Simulation summary

| Formula | Space group | Theory | Atomic volume [Å3/atom] | lab value |
|---|---|---|---|---|
| Al2SbAs | R3m, no. 160 | optB86b-vdW | 26.3 | - |
| Li6NCl3 | R-3, no. 148 | r2SCAN+D4 | 15.4 | - |
| Rh3Pb2Sn | P6/mmm, no. 191 | DFT-r2SCAN | 20.5 | - |
| Ti3Ga | I4/mmm, no. 139 | DFT-r2SCAN | 16.3 | Ti3Ga (P63/mmc): volume 16.54 Å³/atom (diffraction) |
| ScMoN2 | P6_3/mmc, no. 194 | DFT-r2SCAN | 10.4 | - |
| MgSc6S8 | Fm-3m, no. 225 | DFT-PBEsol | 18.0 | - |
| K2Ag2SnSe4 | C222, no. 21 | r2SCAN+rVV10 | 27.3 | K2Ag2SnSe4 (P2/c): volume 27.74 Å³/atom (diffraction) |
| Na4AlGe | P-3m1, no. 164 | DFT-r2SCAN | 34.0 | - |
| RbTl2BSe3 | P2_1/c, no. 14 | r2SCAN+rVV10 | 28.6 | - |
| Sb2SI | R-3m | rev-vdW-DF2 | 31.1 | - |
| SnTeF6 | Fdd2, no. 43 | DFT-r2SCAN | 15.9 | - |
| CsTa(PO4)2 | C2/m, no. 12 | DFT-r2SCAN | 16.9 | - |
| RbSeO2F | P2_12_12_1, no. 19 | DFT-r2SCAN | 18.9 | - |
| HfMnB4 | Cmmm | DFT-r2SCAN | 8.7 | - |
| WRePt | Ama2, no. 40 | DFT-r2SCAN | 15.2 | - |
| NiCuH2 | R-3m, no. 166 | DFT-r2SCAN | 6.7 | - |